DFT results

formula & space group & case & theory & calculated energy gap [eV] & experiment \\
\hline
wurtzite AlSb & P6_3mc, no. 186 & - & HSE06@PBE & 1.51 & AlSb (F-43m): band gap = 1.58 eV (indirect) \\
orthorhombic ordered Zr0.25Ti0.75Si2 & Amm2, no. 38 & -0.8% uniaxial deformation along [010] & GGA-PBEsol & 0.00 & - \\
wurtzite GaN & - & - & PW91 & 1.74 & band gap = 3.4 eV (hexagonal) \\
monoclinic Hg4Zn2Se3Te3 & Pm, no. 6 & (100) plane strained biaxially by +3% & LAK & 0.00 & - \\
rhombohedral Ba2LaTaO6 & R-3, no. 148 & - & PBE0@PBE & 6.12 & - \\
rutile-type SiO2 & - & - & PBE0 & 7.86 & optical gap = 8.75 eV (single crystal, 290 K, optical absorption threshold) \\
trigonal ScIn2GaN4 & P3m1, no. 156 & - & GGA-PBEsol & 0.78 & - \\
ZnS & P3m1 & -1.2% uniaxial strain along [0001] & RPBE & 2.72 & unstrained ZnS (zincblende, F-43m): band gap = 3.7 eV (300 K) \\
tetragonal B2AsSb & P-4m2, no. 115 & - & PBE+D4 & 0.86 & - \\
GeScSbTe4 & I-4m2 & +1.5% uniaxial strain along [001], other dimensions held & DFT-LDA & 0.00 & - \\
wurtzite CdSe & P63mc & +0.5% uniaxial strain along [0001] & GGA-PBE & 0.52 & unstrained CdSe (P63mc): band gap = 1.73 eV (bulk) \\
trigonal In2YAlN4 & P3m1, no. 156 & (0001) plane strained biaxially by +1.5% & HSE06@PBE & 1.56 & - \\
monoclinic Ag3PO4 & C2/c, no. 15 & - & DFT-LDA & 0.40 & - \\
Hf2NbTiO8 & P-42m & -1.6% uniaxial strain along [001] & GGA-PBE & 0.00 & - \\
trigonal W3MoS7Se & P3m1, no. 156 & - & PBE+D3(BJ) & 0.55 & - \\
rock salt CaO & - & - & GW (G₀W₀@PBE) & 5.98 & band gap = 6.9 eV (rocksalt) \\
monoclinic ordered Si1.5Ge1.5P4 & Pm, no. 6 & - & HSE & 0.00 & - \\
rhombohedral CdZn2Ga2O6 & R3m, no. 160 & lattice parameters set to CdZn2In2O6 values & r²SCAN & 0.52 & - \\
rhombohedral ZrSnPtSe6 & R3, no. 146 & (0001) plane strained biaxially by +1.6% & HSE06@PBE & 0.88 & - \\
tetragonal LiInO2 & - & (001) plane strained biaxially by +2.4% & RPBE & 1.69 & unstrained LiInO2 (tetragonal, I41/amd): band gap = 4.0 eV (powder, UV-vis diffuse reflectance) \\
trigonal ordered In0.75Ga0.25Se & P3m1, no. 156 & (0001) plane strained biaxially by -2% & r²SCAN+D4 & 1.11 & - \\
γ-InSe & R3m, no. 160 & P = 3 GPa & HSE06@PBE & 1.06 & InSe (rhombohedral, R3m) at ambient pressure: band gap = 1.32 eV (indirect) \\
monoclinic CsH2PO4 & P2_1/m, no. 11 & (001) plane strained biaxially by +0.75% & HSE06@PBE & 6.83 & - \\
marcasite FeS2 & Pnnm, no. 58 & - & GW (G₀W₀@PBE) & 0.52 & - \\
antifluorite Rb2O & Fm-3m & - & GW (G₀W₀@PBE) & 2.66 & - \\
GaAl3O6 & R3 & -1.5% biaxial strain in the (0001) plane & DFT-LDA & 5.40 & GaAl3O6 (alloy, R-3c): band gap = 7.88 eV (film, XPS energy-loss onset) \\
monoclinic GeSiN2O & Cc, no. 9 & - & GGA-PBE & 3.91 & - \\
Cs2AgAlH6 & Fm-3m & - & revPBE & 0.00 & - \\
orthorhombic CuH2OCl & Cmcm, no. 63 & - & GGA-PBEsol & 1.20 & - \\
Mo4Se4TeS3 & Cm & +3% uniaxial strain along [100] & r²SCAN+D3(BJ)-ATM & 0.83 & - \\
GdScO3 & P3m1 & - & GGA-PBEsol & 3.20 & - \\
orthorhombic In3P2As & C222, no. 21 & +0.5% uniaxial deformation along [010] & AM05 & 0.16 & - \\